Computed values

PbCO2Cl [C2/m], -2% biaxial strain parallel to (010)
functional: MN15
theoretical bandgap: 6.10 eV

PbSnTe2 [R3m], uniaxial strain ε = -1.2% along [1-100]
functional: optB88-vdW
cell volume per atom: 34.9 A^3/atom

Cs2PdH2 [I4/mmm]
functional: TM
remark: doubtful
directionally averaged hole effective mass (harmonic mean): 3.084 m_0

Cu3Ni4Ge2 [P-3m1]
functional: DFT-HSE06
cell volume per atom: 11.5 A^3/atom

ordered Sn0.5Si0.5S0.5Se1.5 [P3m1], using the SnGeSSe3 cell parameters
functional: r2SCAN+D3(BJ)
mean NN distance: 2.568 Å
mean Si-site bond distance (CN = 6): 2.528 Å

BaSiCl4F2 [I4/mmm]
functional: DFT-r2SCAN
theoretical bandgap: 4.68 eV

MgSi5 [P-6m2]
functional: DFT-HSE06
cell volume per atom: 15.3 A^3/atom

TaB (tantalum monoboride) [Cmcm], uniaxial strain ε = +0.75% along [001]
functional: CHGNet 0.3.0 (machine-learned potential)
cell volume per atom: 11.3 A^3/atom
expt.: unstrained TaB (Cmcm): volume = 11.21 Å³/atom (diffraction)

ZrPtAl [P-62m]
functional: DFT-HSE06
remark: without LO-TO splitting
highest-frequency Γ mode without LO–TO splitting: 332 cm^-1

ordered Si0.5Ge0.5 [R-3m]
functional: DFT-r2SCAN
lattice parameter along the a axis: 3.927 Å
cell length c: 38.48 Å
theoretical density: 3.906 g/cm³
mean NN distance: 2.394 Å
shortest Ge–neighbor distance in the first coordination shell: 2.403 Å
longest Ge bond length in the first coordination shell: 2.446 Å

W2N (ditungsten nitride) [P6_3/mmc]
functional: DFT (LDA)
theoretical bandgap: 0.00 eV

hexagonal zinc telluride [P6_3mc], (11-20) plane strained biaxially by +3%, remaining dimensions unchanged
functional: DD-RSH-CAM
theoretical bandgap: 2.06 eV
expt.: ZnTe (P63mc): band gap = 2.3 eV (nanostructure, micro-photoluminescence of single nanowires at room temperature)